[r2SCAN meta-GGA] C2 Os1 in Pmmn, No. 59: crystal density = 10.60 g/cm3, avg. NN distance r_NN = 1.604 Å, cell parameter a = 2.778 Å, cell parameter along the b axis = 4.136 Å, c = 5.840 Å, mean C-site bond distance (CN = 3) = 1.824 Å
[DFT (PBEsol)] Ga2 Ta1 in P6/mmm, No. 191: crystal density = 11.30 g/cm3, avg. NN distance r_NN = 2.628 Å, cell parameter a = 4.466 Å, c = 2.726 Å, mean Ga-site bond distance (CN = 3) = 2.578 Å
[r2SCAN meta-GGA] rubidium azide in R-3m, No. 166: crystal density = 2.252 g/cm3, avg. NN distance r_NN = 1.639 Å, cell parameter a = 4.423 Å, c = 16.64 Å, mean Rb-site bond distance (CN = 6) = 3.009 Å; vs lab value: RbN3 (I4/mcm): density = 2.79 g/cm³
[r2SCAN meta-GGA] titanium diselenide in Pbcn, No. 60: crystal density = 5.150 g/cm3, avg. NN distance r_NN = 2.469 Å, cell parameter a = 5.726 Å, cell parameter along the b axis = 7.380 Å, c = 6.280 Å, mean Se-site bond distance (CN = 3) = 2.558 Å; vs lab value: TiSe2 (hexagonal, P-3m1): density = 5.26 g/cm³
[DFT (PBEsol)] rock-salt SrS in Fm-3m: crystal density = 3.739 g/cm3, avg. NN distance r_NN = 2.984 Å, cell parameter a = 5.968 Å, mean Sr-site bond distance (CN = 6) = 2.984 Å; vs lab value: density = 3.7 g/cm³ (cubic, 288 K), a = 6.02 Å (cubic)
[DFT (PBEsol)] Cl1 I3 K4 in Pm-3m, No. 221: crystal density = 2.928 g/cm3, avg. NN distance r_NN = 3.437 Å, cell parameter a = 6.873 Å, average bond length from Cl to its 6 closest atoms = 3.437 Å, average bond length from I to its 6 closest atoms = 3.437 Å
[DFT (PBEsol)] InGaN2 in P3m1: crystal density = 6.608 g/cm3, avg. NN distance r_NN = 1.993 Å, cell parameter a = 3.351 Å, c = 5.493 Å, mean Ga-site bond distance (CN = 4) = 1.998 Å
[DFT (PBEsol)] 2H-silver indium oxide: crystal density = 7.213 g/cm3, avg. NN distance r_NN = 2.090 Å, cell parameter a = 3.286 Å, c = 12.54 Å, mean Ag-site bond distance (CN = 2) = 2.059 Å
[DFT (PBEsol)] C2 Mo1 Nb1 Ta1 in R3m, No. 160: crystal density = 10.76 g/cm3, avg. NN distance r_NN = 2.145 Å, cell parameter a = 3.095 Å, c = 21.99 Å, mean Nb-site bond distance (CN = 6) = 2.233 Å
[DFT (PBEsol)] Al1 In1 P2 in P-4m2, No. 115: crystal density = 3.719 g/cm3, avg. NN distance r_NN = 2.420 Å, cell parameter a = 4.008 Å, c = 5.664 Å, mean In-site bond distance (CN = 4) = 2.527 Å
[DFT (PBEsol)] sodium chloride, uniaxially strained by +1.6% along [110]: crystal density = 2.202 g/cm3, avg. NN distance r_NN = 2.792 Å, shortest Cl–X distance (X in the first shell) = 2.792 Å, distance from Cl to its farthest first-shell neighbor = 2.810 Å, strain averaged over the two transverse directions = -0.449 %; vs lab value: unstrained NaCl (rock salt, Fm-3m): density = 2.164 g/cm³ (297 K)
[DFT (PBEsol)] Al2 Ge2 Sr1 in P-3m1, No. 164: crystal density = 4.201 g/cm3, avg. NN distance r_NN = 2.671 Å, cell parameter a = 4.214 Å, c = 7.371 Å, mean Ge-site bond distance (CN = 4) = 2.570 Å; vs lab value: a = 4.225, c = 7.448 Å (trigonal CaAl2Si2-type, 300 K, powder X-ray diffraction)